Mn₂SiMoO₇ in Cm by DFT-PBEsol => mean distance from the Mo site to its 5 nearest neighbours 1.880 Å
ordered Sc₀.₅In₀.₅N in R3̄m by DFT (LDA) => hole mass (harmonic mean over directions) 0.397 m_e, shear modulus (Hill average) 116.1 GPa, Young's modulus (Hill average) 294.0 GPa, elastic constant C11 409.2 GPa, elastic constant C12 123.4 GPa
ordered HfSi₀.₅Ge₀.₅ in Pmma by DFT-PBE => energy of formation -0.46 eV/atom
rhombohedral YOF in R3̄m, +2.4% biaxial strain parallel to (0001) by DFT-PBEsol => hole mass (harmonic mean over directions) 2.430 m_e, mean in-plane stress, positive in tension 5.529 GPa
Be2C in Fm-3m by PET-OMAD-S (machine-learned potential) => volume 6.7 Å³/atom; vs experiment: volume 6.77 Å³/atom (diffraction)
YB₁₂ in Fm3̄m by RPBE => volume 8.1 Å³/atom; vs experiment: volume 8.11 Å³/atom (diffraction)
CsCl-type RbBr in Pm-3m by DFT-PBEsol (remark: without LO-TO splitting) => top optical phonon 75 cm-1; vs experiment: RbBr (Fm-3m): highest zone-centre phonon 88 cm⁻¹ (film, far-infrared transmission)
KBa₂Ta₃O₉ in P3̄m1 by MACE-MPA-0 (machine-learned potential) => shear modulus (Hill average) 84.46 GPa, Young's modulus (Hill average) 216.8 GPa, elastic constant C11 273.5 GPa, elastic constant C12 107.6 GPa, elastic constant C13 119.4 GPa, elastic constant C33 261.4 GPa
In₂GaAsSb₂ in Imm2 by DFT-r2SCAN => volume 30.7 Å³/atom
ordered Sc₀.₇₅In₀.₂₅N in R3̄m by DFT-PBEsol => lowest optical phonon at the zone centre (negative if imaginary) 109.4 cm⁻¹, mean electronic relative permittivity 10.03
Ba₂SrZr₂Nb₂O₁₂ in R3̄m by DFT-PBEsol => energy of formation -3.17 eV/atom
HfTi3Se6S2, sheet by DFT-r2SCAN => calculated band gap 0.00 eV